With AM05, we obtain for ordered W0.5Mo0.5 (Cmmm) (uniaxially strained by -0.8% along [001]) a calculated E_g of 0.00 eV. With DFT (PBEsol), we obtain for FeBi2SnO6 (Cm) (remark: not the ground state; doubtful: it includes the strain energy of another functional's geometry) an E_form of -1.28 eV per atom. With DFT (PBEsol), we obtain for Al4PAs2Sb (I-42m) a mean atomic volume of 23.7 A^3/atom. Calculations on ordered Hf0.5Zr0.5O2 (P-421m) with r2SCAN meta-GGA yield an E_form of -3.82 eV per atom. With r2SCAN0, we obtain for the tin cadmium fluoride SnCd2F6 (Cmcm) (remark: doubtful: it includes the strain energy of another functional's geometry) a relative energy vs. I4/mmm ordering of -1.493 meV per atom. Calculations on Ta2AsP (Imm2) (-0.75% biaxial strain in the (001) plane) with PET-MAD-S 1.6 (machine-learned potential) yield a mean atomic volume of 16.4 A^3/atom. Calculations on hcp zinc metal (P63/mmc) (uniaxially strained by +1% along [0001]) with PBE+D3(BJ) yield a mean atomic volume of 14.7 A^3/atom. In experiments on unstrained Zn (P63/mmc), the volume is 15.21 Å³/atom (diffraction). With optB88-vdW, we obtain for Ga4N3As (P3m1) (+3% [1-100] uniaxial strain, lateral dimensions fixed) an electronic DOS in a window of about ±0.2 eV centered on the Fermi energy of 0.101 states/eV per atom. Calculations on the silver tin carbide Ag2Sn2C3 (R3m) with DFT (PBEsol) yield a theoretical density of 7.497 g/cc, an avg. NN distance r_NN of 2.215 Å, a cell length a of 3.508 Å, a length of lattice vector c of 30.51 Å and a first-shell ⟨d⟩ at the Ag site of 2.388 Å. With DFT (PBEsol), we obtain for Mo3Ni (Pm-3m) (on the lattice of Fe3Ni) (remark: doubtful) an electronic DOS in a window of about ±0.2 eV centered on the Fermi energy of 0.534 states/eV per atom, a Poisson's ratio (Hill) of 0.364, a longitudinal wave velocity of the polycrystalline aggregate of 8.870 km/s, a polycrystalline shear wave velocity of 4.105 km/s and a Debye temperature from elastic constants of 627.9 K. Calculations on titanium(IV) oxide-II (+2% equibiaxial strain in (100)) with GFN1-xTB (tight binding) yield a reciprocal of the direction-averaged inverse hole effective mass of 1.290 m₀, an energy relative to the unstrained structure of 6.808 meV per atom and a direction-averaged in-plane stress σ_ip (positive for tension) of 5.826 GPa. Experimentally, unstrained TiO2 (anatase, I41/amd) has a hole mass of 0.8 m_e (298 K). With vdW-DF2, we obtain for Mn2NiCd (P4/mmm) (on the lattice of Mn2NiAg) a net spin moment of 1.97 Bohr magnetons per atom. Calculations on the platinum nickel silicide Pt3NiSi4 (Pmc21) (+1.5% biaxial strain in (001), no Poisson relaxation) with r2SCAN+rVV10 yield a calculated E_g of 0.00 eV. Calculations on ordered Cd0.5Zn0.5Te (P3m1) (uniaxially strained by -0.8% along [1-100]) with DFT (PBE) yield a reciprocal of the direction-averaged inverse hole effective mass of 0.207 m₀. Calculations on the strontium ruthenium niobium oxide Sr2RuNbO6 (I4/m) (-1% equibiaxial strain in (001)) with DFT (PBEsol) yield an electronic DOS in a window of about ±0.2 eV centered on the Fermi energy of 0.328 states/eV per atom, a spin polarization near E_F of -73.40 %, a max. atomic spin moment m_s of 0.731 μB, an energy relative to the unstrained structure of 2.724 meV per atom and a direction-averaged in-plane stress σ_ip (positive for tension) of -3.537 GPa. With r2SCAN meta-GGA, we obtain for MnAlBO4 (Ccc2) a max. atomic spin moment m_s of 4.580 μB. Calculations on the gadolinium gallium boride GdGa3B3 (R3m) with DFT (PBEsol) yield a mean atomic volume of 16.9 A^3/atom. With GFN1-xTB (tight binding), we obtain for SnSi3 (P-4m2) (+1.2% shear strain between [001] and [100]) an energy relative to the unstrained structure of 0.420 meV per atom and a shear stress component of 0.464 GPa. With DFT-LDA, we obtain for MgZnSeTe (R3m) (remark: doubtful: it includes the strain energy of another functional's geometry) an E_form of -0.61 eV per atom. With PBEsol0, we obtain for CuAlCl2Br2 (Cm) (at the lattice parameters of CuGaCl2Br2) a calculated E_g of 3.79 eV. In experiments on unstrained CuAlCl2Br2 (alloy, P-42c), the optical gap is 4.39 eV (diffuse reflectance onset). With SevenNet-l3i5 (machine-learned potential), we obtain for CoPdSbAs (Pmm2) an E_form of -0.29 eV per atom. Calculations on intermetallic Co2NiSn6 (P-3m1) with PET-OMat-S (machine-learned potential) yield a B_0 of 88 GPa. With r2SCAN meta-GGA, we obtain for Sr2Pd2Zn (C2/c) an electronic DOS in a window of about ±0.2 eV centered on the Fermi energy of 0.423 states/eV per atom. Calculations on NaY2FeO6 (R-3) (-1.5% uniaxial strain along [0001]) with mBJ yield a reciprocal of the direction-averaged inverse hole effective mass of 1.124 m₀ and a max. atomic spin moment m_s of 2.469 μB. With DFT (PBEsol), we obtain for ordered Hf0.5Ti0.5O2 (I-4m2) (at 3 GPa) a mean atomic volume of 12.4 A^3/atom. With PBE+D3(BJ), we obtain for 4H-copper an electronic DOS in a window of about ±0.2 eV centered on the Fermi energy of 0.306 states/eV per atom and an average Fermi velocity of 9.842 10⁵ m/s. Calculations on the yttrium scandium aluminum nitride Y3Sc2AlN6 (P3m1) with MACE-MPA-0 (machine-learned potential) yield a C44 of 117.5 GPa. Calculations on Ge2Sc2Te5 (P-3m1) (uniaxially strained by +0.75% along [0001]) with rev-vdW-DF2 yield an energy relative to the unstrained structure of 0.189 meV per atom and a uniaxial stress σ (positive in tension) of 0.319 GPa. With DFT (PBE), we obtain for intermetallic TiAuPdSn (F-43m) (at 15 GPa) an electronic DOS in a window of about ±0.2 eV centered on the Fermi energy of 0.573 states/eV per atom. With r2SCAN meta-GGA, we obtain for the calcium lanthanum vanadium oxide CaLaV3O7 (P21) a net spin moment of 0.50 Bohr magnetons per atom. Calculations on PbHfO2S (P4/mmm) (at 6 GPa) with DFT (PBE) yield a relative volume variation of -4.742 %. With DFT (PBEsol), we obtain for the zinc gallium aluminum oxide Zn3GaAlO6 (R3m) (+3% [0001] uniaxial strain, lateral dimensions fixed) a calculated minimum direct band gap of 1.093 eV.